First-principles data

Li3SbSe2Te2 (space group Cmm2, #35) | HSE06 | formation energy -0.72 eV per atom
PbSb2Te4 (space group R-3m, #166) | rVV10 | formation energy -0.20 eV per atom
Zn4Hg2S5Se (space group R3m, #160) | r2SCAN+rVV10 | formation energy -0.71 eV per atom
Sr2MnO2F2 (space group I4/mmm) | r²SCAN (remark: not the ground state) | formation energy -3.16 eV per atom
SnW2Se6 (space group C2/m) | optB88-vdW (remark: doubtful: it includes the strain energy of another functional's geometry) | formation energy -0.38 eV per atom
Al4W2Sc (space group I4/mmm, #139) | MS1 | formation energy -0.26 eV per atom
Ru4FeMnTi2 (space group I4/mmm, #139) | PBEsol | formation energy -0.30 eV per atom
GaAuSe2 (space group I-42d, #122) | r2SCAN+D3(BJ) | formation energy -0.37 eV per atom
Hf2N2S (space group P63/mmc, #194) | HSE06 (remark: doubtful: it includes the strain energy of another functional's geometry) | formation energy -1.88 eV per atom
In2AgCa3 (space group P4/mmm, #123) | HSE06 | formation energy -0.42 eV per atom
AuSbSe2 (space group R-3m, #166) | LDA | formation energy 0.14 eV per atom
Ni5Ta (space group Cmmm, #65) | r²SCAN | formation energy -0.20 eV per atom
Sc2Sr2O5 (space group C2/m, #12) | SCAN (remark: doubtful: it includes the strain energy of another functional's geometry) | formation energy -3.48 eV per atom
SnAg2CaTe4 (space group I-42m, #121) | MS0 (remark: doubtful: it includes the strain energy of another functional's geometry) | formation energy -0.49 eV per atom
ZnCuZrMg (space group F-43m, #216) | LDA | formation energy -0.23 eV per atom
BiTeI (space group C2/m, #12) | r2SCAN+D3(BJ) | formation energy -0.50 eV per atom [observed: BiTeI (P3m1): formation enthalpy -82.58 kJ/mol (298 K, EMF data of Aliev and Babanly 2008)]
CuK4CsO2S (space group P4/mmm, #123) | MACE-MPA-0 (machine-learned potential) | formation energy -1.09 eV per atom
Y2SiS (space group P4/mmm, #123) | r²SCAN | formation energy -1.64 eV per atom
Rb2SiGeH6 (space group Pm, #6) | r²SCAN | formation energy -0.19 eV per atom
FeIr7 (space group Fm-3m) | LDA (remark: not the ground state; doubtful: it includes the strain energy of another functional's geometry) | formation energy 0.02 eV per atom
Ca3ZnAl3Ga2 (space group P-62m) | PBEsol | formation energy -0.39 eV per atom
SnZnLi (space group F-43m, #216) | r²SCAN | formation energy 0.03 eV per atom
Ag5Pt (space group Cmmm) | r2SCAN+rVV10 | formation energy -0.02 eV per atom
Ge8Si7C (space group R3m, #160) | optB88-vdW (remark: doubtful: it includes the strain energy of another functional's geometry) | formation energy 0.21 eV per atom